Computed values

zinc-blende gallium nitride / HSE06 / cell volume per atom: 11.4 Å3/atom; vs measured: GaN (P63mc): volume = 11.52 Å³/atom (diffraction)
InI (indium(I) iodide) (Cmcm, orthorhombic) / r2SCAN0 / cell volume per atom: 38.2 Å3/atom; vs measured: volume = 37.20 Å³/atom (diffraction)
olivine-type lithium nickel phosphate / HSEsol / cell volume per atom: 9.5 Å3/atom; vs measured: volume = 9.81 Å³/atom (diffraction)
scheelite LLF / HSE06+D3 / cell volume per atom: 11.3 Å3/atom
K₃Cr₂P₃S₁₂ (P2₁/c, monoclinic) / PBEsol / cell volume per atom: 26.4 Å3/atom; vs measured: volume = 26.15 Å³/atom (diffraction)
B2 TiRu (Pm3̄m, cubic) / HSE06+D3 / cell volume per atom: 13.7 Å3/atom; vs measured: volume = 14.47 Å³/atom (diffraction)
Be₂SiO₄ (beryllium silicate) (R3̄, rhombohedral) / r2SCAN, at 300 K with vibrations / cell volume per atom: 8.9 Å3/atom; vs measured: volume = 8.85 Å³/atom (diffraction)
K2CuNbS4 (Fddd) / PBEsol / cell volume per atom: 25.5 Å3/atom; vs measured: volume = 26.50 Å³/atom (diffraction)